Simulation summary

Ir2FeTa (I-4m2), at the lattice parameters of CrFeIr2 by PBEsol (remark: without LO-TO splitting) => highest-frequency Γ mode without LO–TO splitting 252 cm⁻¹
Ga3In2P4Sb (R3m), -0.8% (0001) biaxial strain by PET-MAD-S 1.6 (machine-learned potential) (remark: without LO-TO splitting) => highest-frequency Γ mode without LO–TO splitting 377 cm⁻¹
RbCl2 (I4/mmm) by PBEsol (remark: without LO-TO splitting) => highest-frequency Γ mode without LO–TO splitting 357 cm⁻¹
GaB4P4Sb (I-4) by PET-OMAD-S (machine-learned potential) (remark: without LO-TO splitting) => highest-frequency Γ mode without LO–TO splitting 730 cm⁻¹
hexagonal graphite (carbon) by r2SCAN+rVV10 (remark: without LO-TO splitting) => highest-frequency Γ mode without LO–TO splitting 1610 cm⁻¹ [lab value: highest zone-centre phonon 1588 cm⁻¹ (graphite, E1u infrared-active mode, infrared spectroscopy)]
WTiSi2 (P21/m) by PET-OMat-S (machine-learned potential) (remark: without LO-TO splitting) => highest-frequency Γ mode without LO–TO splitting 433 cm⁻¹
Nb3HfC4 (Pm-3m) by PBEsol (remark: without LO-TO splitting) => highest-frequency Γ mode without LO–TO splitting 655 cm⁻¹
Mg4RbSb3 (P4/mmm) by PET-MAD-S 1.6+D3(BJ) (machine-learned potential) (remark: without LO-TO splitting) => highest-frequency Γ mode without LO–TO splitting 277 cm⁻¹
Ga4Se3S (Cm) by r2SCAN+D3(BJ) (remark: without LO-TO splitting) => highest-frequency Γ mode without LO–TO splitting 329 cm⁻¹ [lab value: Ga4Se3S (alloy, P-6m2): highest zone-centre phonon 324.9 cm⁻¹ (300 K, Raman scattering)]
Al2MgSe4 (I-42m) by r²SCAN (remark: without LO-TO splitting) => highest-frequency Γ mode without LO–TO splitting 419 cm⁻¹
CrRbS2 (R3m), -2% (10-10) biaxial strain by PBEsol0 (remark: without LO-TO splitting) => highest-frequency Γ mode without LO–TO splitting 363 cm⁻¹
diniobium pentoxide (C2/m) by PBEsol (remark: without LO-TO splitting) => highest-frequency Γ mode without LO–TO splitting 950 cm⁻¹ [lab value: highest zone-centre phonon 995 cm⁻¹ (N, 298 K)]